DFT results

We ran LDA on an atomically thin sheet of berndtite (SnS2) (space group #164) (2 ML) and found that its ionization energy is 6.78 eV. Experimentally, SnS2 (P-3m1) has an ionisation energy of 6.44 eV (single crystal, 300 K, slight surface contamination, possible band bending, XPS).
We ran PBE on Zr2NbMoC4 (space group #2) and found that its lattice constant a is 3.212 Å, its lattice constant b is 5.566 Å and its lattice constant c is 5.597 Å.
We ran Stillinger-Weber (force field) on an atomically thin sheet of W3Se4S2 and found that its highest zone-centre vibration of the computed cell is 460.4 cm⁻¹.
We ran LDA on the (10-10) surface of Ti2CrN3 (space group P-3m1) (10.3 Å film) and found that its density of states within about 0.2 eV of the Fermi level is 0.463 states/eV per atom, its spin polarisation near the Fermi level is 12.55 % and its largest spin moment on one atom is 1.828 μB.
We ran SevenNet-l3i5+D3(BJ) (machine-learned potential) on a Sn dopant on a P site in Pd3P2S8 (space group #164) (1 out of 4) and found that its substitution energy is 0.78 eV.
When a vanadium dopant on a Hf site (next to 4 S and 2 Se) in Hf3ZrS5Se3 (space group #8) (1 out of 6) is calculated with PBE+D3(BJ), the substitution energy is 2.75 eV.
We ran PBE on ordered Ge0.5625Si0.4375 (space group #6) and found that its calculated widest gap near the Fermi level is 0.244 eV and its calculated gap between filled and empty levels is 0.244 eV.
We ran HSE06@PBE on ordered Ga0.5Al0.5N (space group #156) and found that its calculated smallest direct gap is 4.197 eV.
We ran MACE-MPA-0 (machine-learned potential) on TaZr3Si4 (space group #6) and found that its bulk modulus is 161 GPa.
We ran r²SCAN on GdYGe2 (space group Amm2) and found that its volume is 23.1 Å³/atom.
When an atomically thin sheet of 2H-WS2 (space group #194) (4 ML) is calculated with LDA, the ionization energy is 5.19 eV. Measurements on WS2 (R3m) find an ionisation energy of 5.74 eV (film, 1 layer).
We ran MACE-MPA-0+D3(BJ) (machine-learned potential) on a Li dopant on a Mg site in orthorhombic MgSiN2 (1 out of 8) and found that its substitution energy is 1.38 eV.
We ran PBE+D3(BJ) on an atomically thin sheet of CdCl2-type CdBr2 (space group #166) (number of layers: 1) and found that its mean distance to the nearest neighbour is 2.797 Å, its height between the outermost atoms is 3.175 Å and its lattice constant a is 3.989 Å.
We ran PBE on a Cl dopant on a S site (4-fold site) in In2V2O3S3 (space group #5) (doped with 11.1% chlorine) and found that its lattice constant a is 10.88 Å, its lattice constant b is 5.756 Å, its lattice constant c is 6.395 Å, its mean distance from the doped site to its 4 nearest neighbours is 2.809 Å and its change in volume per atom is 1.723 %.
We ran WC on the (0001) SrCd2P2 surface (space group #164) (7.3 Å thick) (remark: doubtful: it includes the strain energy of another functional's geometry) and found that its surface energy is 0.54 J/m2.
When the (001) surface of AlN (space group Fm-3m) (18.2 Å film) is calculated with PBE (remark: doubtful: it includes the strain energy of another functional's geometry), the surface energy is 1.23 J/m2.
When the (100) CoNiB2 surface (space group #31) (7.4 Å thick) is calculated with PBEsol, the calculated band gap is 0.00 eV.
We ran r²SCAN on Cd3S2Se (space group Cm) and found that its lattice constant a is 15.57 Å, its lattice constant b is 4.222 Å, its lattice constant c is 10.04 Å, its density is 5.014 g/cm³, its mean distance to the nearest neighbour is 2.562 Å and its β of the conventional cell is 105.2 °.
When Mg2Pb (space group P-3m1) is calculated with PET-MAD-S 1.6 (machine-learned potential), the volume is 25.0 Å³/atom. In experiments on Mg2Pb (Fm-3m), the volume is 26.38 Å³/atom (293 K, diffraction).
When an O dopant on a N site (next to 4 Nb and 2 Ta) in ordered Ta0.5Nb0.5N (space group #44) (1 out of 16) is calculated with r²SCAN, the lattice constant a is 2.944 Å, the lattice constant b is 11.54 Å, the lattice constant c is 5.100 Å, the mean distance from the doped site to its 6 nearest neighbours is 2.248 Å and the change in volume per atom is 0.097 %.
When Br substituting for Se (site 2 of 7) in W4SSe7 (space group P3m1) (1 in 21) is calculated with PBE+D3(BJ) (remark: doubtful), the net spin moment of the cell is 0.182 μB and the largest spin moment on one atom is 0.030 μB.
When BaSbCl (space group #9) is calculated with PBE (remark: doubtful: the cells may differ in a second way, such as a distortion that only some of them made, so their differences needn't come from the stated change), the shortest distance between two atoms is 2.823 Å.
We ran optB88-vdW on LaScTa2O8 (space group #8) and found that its calculated band gap is 3.20 eV.
When a neutral Al vacancy defect in ordered Ga0.5Al0.5P (space group #115) (32 atoms per supercell) is calculated with PBEsol, the mean outward shift of the defect site's first shell of neighbours is -0.132 Å and the largest shift of a host atom is 0.133 Å.